crystal; space group; system; theory; remark; cell volume per atom [Å³/atom]; experiment
Ba3Sc2O6; I4/mmm; -; MACE-MPA-0 (machine-learned potential); -; 17; -
MgZn2O3; P3m1; -; DFT (r2SCAN); -; 12; -
α-V2O5; Pmmn; -; DFT (LDA); doubtful: it relaxed to a cell whose proportions differ from the given one's by over 8%; 12; volume = 12.91 Å³/atom (diffraction)
CoNi2Si6; Immm; biaxially strained by +1.5% in the (001) plane; DFT-PBEsol; -; 13; -